With rev-vdW-DF2, we obtain for S (P3$_{2}$21, No. 154) a lowest ω$_{opt}$(Γ) (< 0 if imaginary) of 20.79 cm⁻¹.

With PBEsol, we obtain for theta-Ni2Si (P63/mmc) (at 6 GPa) a DOS near E$_{F}$ (about ±0.2 eV) of 0.541 states/eV per atom.

With PBEsol, we obtain for ordered Zr$_{0.25}$Ti$_{0.75}$Si (Pm, No. 6) (biaxially strained by +3.6% in the (001) plane, cell otherwise fixed) a computed band gap of 0.0 eV.

With EAM (force field), we obtain for TiFe5Co6 (P2/m) a B$_{0}$ of 183 GPa.

With LDA, we obtain for alpha-SnS (Pnma) (+2.4% biaxial strain in the (100) plane) a V/N of 24 Å^3/atom. When unstrained SnS (Pnma) is measured, the volume is 24.31 Å³/atom (diffraction).

Calculations on TaZrN$_{2}$ (P$\bar{3}$m1, No. 164) with PBE (remark: without LO-TO splitting) yield a top zone-centre optical mode of 470 cm⁻¹.

With PBEsol, we obtain for ordered In$_{0.5}$Ga$_{0.5}$AlO$_{3}$ (R32, No. 155) (R32 ordered phase, 0% dissimilar pairs) a ΔE relative to the R3 configuration of 1.360 meV per atom.

Calculations on LiCoO₂ (P4/mmm) with r²SCAN yield a DOS near E$_{F}$ (about ±0.2 eV) of 0.374 states/eV per atom, an average v$_{F}$ of 3.936 10⁵ m/s, a near-E$_{F}$ spin polarization of -26.04 % and a highest spin moment of any atom of 2.587 μ_B.

With PBEsol, we obtain for AuLiO$_{2}$ (C2/c, No. 15) (remark: doubtful: it includes the strain energy of another functional's geometry) a formation energy of -0.8 eV atom⁻¹.

Calculations on Al4PAs3 (Pmm2) (+2.25% biaxial strain in the (001) plane, other dimensions held) with PBE yield a direction-averaged hole mass m$_{h}$ (harmonic mean) of 0.245 m0.

Calculations on Sc$_{2}$O$_{2}$Te (I4/mmm, No. 139) with PET-OMAD-S (machine-learned potential) yield a V/N of 16 Å^3/atom.

Calculations on Si$_{9}$C (Imm2, No. 44) (sheared by +2.25% between the [001] and [010] axes) with Tersoff (force field) yield a total energy per atom referenced to zero strain of 2.276 meV per atom and a σ$_{shear}$ of 1.839 GPa.

Calculations on Ni$_{3}$PdSiGe$_{3}$ (Pm, No. 6) (+1.2% [100] uniaxial strain) with LDA yield a V/N of 13 Å^3/atom.

Calculations on TaZrSi$_{4}$ (F222, No. 22) with PET-OMAD-S (machine-learned potential) yield a V/N of 15 Å^3/atom.

With LDA, we obtain for GaMnGe (P4/nmm, No. 129) (biaxially strained by +1% in the (100) plane, cell otherwise fixed) a DOS near E$_{F}$ (about ±0.2 eV) of 0.476 states/eV per atom, a near-E$_{F}$ spin polarization of 30.24 % and a highest spin moment of any atom of 2.552 μ_B. When unstrained GaMnGe (Cu2Sb type, P4/nmm) is measured, the ordered moment is 1.66 μB (for Mn, M(I) site).

With PBE, we obtain for ordered Si$_{0.5}$Sn$_{0.5}$ (Fm$\bar{3}$m, No. 225) a V/N of 23 Å^3/atom.